{"formula": "tetragonal Zr2PdGe2", "sg": "P4/mbm", "case": "neutral boron interstitial, 30-atom cell, from the pure elements", "xc": "DFT-HSE06", "remark": "doubtful: it includes the strain energy of another functional's geometry", "formation enthalpy [eV]": 0.05}
{"formula": "trigonal Sr3HfAl2O9", "sg": "P-3m1", "case": "neutral vacant oxygen site (next to 1 Al and 1 Hf), 45-atom cell, from the pure elements", "xc": "DFT-HSE06", "remark": "doubtful: it includes the strain energy of another functional's geometry", "formation enthalpy [eV]": -1.51}
{"formula": "cubic USi3(311) slab", "sg": "Pm-3m", "case": "12.0 Å film", "xc": "DFT-PBEsol", "γ_surf [J/m2]": 2.11}
{"formula": "orthorhombic Sc4AsTe3", "sg": "Cmmm", "case": "silicon-for-arsenic substitution, 1 in 4", "xc": "DFT-r2SCAN", "energy of substitution [eV]": 1.30}
{"formula": "monoclinic Zn4SeTe3", "sg": "Cm", "xc": "PET-OMat-S (machine-learned potential)", "polycrystalline shear modulus in the Voigt-Reuss-Hill approximation [GPa]": 22.06, "E_Hill [GPa]": 56.97, "Poisson's ratio (Voigt–Reuss–Hill average)": 0.291, "longitudinal wave speed c_L in a polycrystal [km s⁻¹]": 3.741, "isotropic aggregate V_S [km s⁻¹]": 2.031, "θ_D from the mean sound velocity [K]": 222.0}
{"formula": "cubic RhNiCuGa(110) slab", "sg": "F-43m", "case": "6.1 Å film", "xc": "DFT-HSE06", "WF [eV]": 4.90}
{"formula": "V2MoSe6", "sg": "P-1", "case": "W substituting for Mo, 1 in 4", "xc": "rVV10", "N(E) within ~0.4 eV of E_F [states/eV per atom]": 0.487}
{"formula": "cubic SrAu4In", "sg": "F-43m", "xc": "PET-OMat-S (machine-learned potential)", "K_0 [GPa]": 79}
{"formula": "trigonal In3PSb2", "sg": "P3m1", "case": "tin-for-phosphorus substitution (site 2 of 2), 1 in 6", "xc": "DFT-r2SCAN", "remark": "doubtful: the moment doesn't fit the electron count, so bands are partly filled on this k-mesh", "total spin moment m_s of the cell [Bohr magnetons]": 0.556, "maximum spin magnetic moment on a single atom [Bohr magnetons]": 0.076}
{"formula": "trigonal MgAu2AgAl2", "sg": "P-3m1", "xc": "PET-MAD-S 1.6 (machine-learned potential)", "polycrystalline shear modulus in the Voigt-Reuss-Hill approximation [GPa]": 32.57, "E_Hill [GPa]": 87.82, "C11 [GPa]": 176.6, "C12 [GPa]": 87.27, "C13 [GPa]": 65.97, "C33 [GPa]": 110.9}
{"formula": "Ti2RhSi2", "sg": "C2/m", "case": "(001) surface, 7.9 Å film", "xc": "DFT (LDA)", "remark": "doubtful: it includes the strain energy of another functional's geometry", "γ_surf [J/m2]": 2.55}
{"formula": "Sr2Ag2Ge", "sg": "C2/c", "case": "(010) surface, 8.9 Å film", "xc": "rev-vdW-DF2", "remark": "doubtful: it includes the strain energy of another functional's geometry", "γ_surf [J/m2]": 0.82}
{"formula": "BaSr2Mg3O6", "sg": "C2", "xc": "DFT-r2SCAN", "K_0 [GPa]": 90}
{"formula": "hexagonal Lu3NiAl3Ge2", "sg": "P-62m", "xc": "PBEsol+DMFT", "largest screened d-shell local moment in the paramagnetic phase [Bohr magnetons]": 0.062, "instantaneous d-shell moment (maximum over sites) [Bohr magnetons]": 1.000, "m*/m_band": 1.053}
{"formula": "tetragonal YBiO2I2", "sg": "P4mm", "case": "neutral vacant iodine site (next to 1 Bi, 8 I, 4 O and 4 Y), 24-atom cell", "xc": "HSE06+D3(BJ)", "theoretical maximum gap around the Fermi energy [eV]": 2.265, "theoretical E_LUMO − E_HOMO [eV]": 0.000}
{"formula": "monoclinic SnGe3O8", "sg": "C2", "case": "antimony-for-germanium substitution (site 2 of 2), 1 in 6", "xc": "DFT-PBEsol", "energy of substitution [eV]": 2.35}
{"formula": "HfNbSn", "sg": "I4/mmm", "case": "(001) surface, 15.2 Å film", "xc": "DFT-r2SCAN", "WF [eV]": 3.72}
{"formula": "Ni2AgIn", "sg": "P-3m1", "case": "(10-10) surface, 14.6 Å film", "xc": "DFT-PBEsol", "N(E) within ~0.2 eV of E_F [states/eV per atom]": 0.722}
{"formula": "monoclinic Ca3Cu7Zn2", "sg": "C2/m", "case": "neutral vacant copper site (6-fold site), 36-atom cell", "xc": "HISS", "N(E) within ~0.4 eV of E_F [states/eV per atom]": 0.345}
{"formula": "Sr3Ca5", "sg": "R-3m", "case": "(11-20) surface, 6.0 Å film", "xc": "DFT-r2SCAN", "remark": "doubtful", "N(E) within ~0.2 eV of E_F [states/eV per atom]": 1.684}
{"formula": "tetragonal CrRu5Si4(110) slab", "sg": "P4/mmm", "case": "8.2 Å film", "xc": "DFT-PBEsol", "remark": "not the ground state", "WF [eV]": 4.94}
{"formula": "tetragonal Ca2ScRh7P3", "sg": "I-4m2", "case": "neutral vacant rhodium site (site 2 of 4), 26-atom cell, from the pure elements", "xc": "DFT-r2SCAN", "formation enthalpy [eV]": 1.13}
{"formula": "monoclinic NdH2O2Cl", "sg": "P21/m", "case": "neutral vacant oxygen site (site 1 of 2), 24-atom cell", "xc": "DFT-PBEsol", "total spin moment m_s of the cell [Bohr magnetons]": 12, "maximum spin magnetic moment on a single atom [Bohr magnetons]": 2.837}
{"formula": "monoclinic InGa2As2Sb(010) slab", "sg": "Cm", "case": "10.5 Å film", "xc": "DFT-r2SCAN", "γ_surf [J/m2]": 0.58}
{"formula": "tetragonal SrAu2Ga2", "sg": "P4/nmm", "xc": "r2SCAN+SOC", "N(E) within ~0.4 eV of E_F [states/eV per atom]": 0.418}
{"formula": "orthorhombic MgHf5Ir6", "sg": "Immm", "xc": "PET-OMat-S (machine-learned potential)", "K_0 [GPa]": 187}
{"formula": "tetragonal Y2PoTe", "sg": "P4/mmm", "xc": "rev-vdW-DF2", "N(E) within ~0.4 eV of E_F [states/eV per atom]": 0.591, "ΔE_mix vs. Fm-3m YPo and Fm-3m YTe [meV atom⁻¹]": 9.949}
{"formula": "tetragonal Ti5WZn2", "sg": "I4/mmm", "xc": "r2SCAN+SOC", "remark": "doubtful: it includes the strain energy of another functional's geometry", "enthalpy of formation [eV atom⁻¹]": -0.10}
{"formula": "β-W", "xc": "AM05", "N(E) within ~0.4 eV of E_F [states/eV per atom]": 0.431}
{"formula": "orthorhombic Ca2In3(100) slab", "sg": "Fdd2", "case": "5.4 Å film", "xc": "DFT-r2SCAN", "average nearest-neighbor distance ⟨d_NN⟩ [Å]": 3.042, "separation of the film's two opposite outermost atomic planes [Å]": 3.959, "shortest nearest-neighbor distance [Å]": 2.884}
{"formula": "hexagonal TaIrCo", "sg": "P63/mmc", "case": "niobium-for-tantalum substitution, 8.33% Nb", "xc": "GAM", "N(E) within ~0.4 eV of E_F [states/eV per atom]": 0.715}
{"formula": "β-InSe", "sg": "P63/mmc", "xc": "HSE06+D3", "length of lattice vector a [Å]": 4.027, "unit-cell parameter c [Å]": 17.22, "lab value": "a = 4, c = 16.62 Å (powder, X-ray diffraction)"}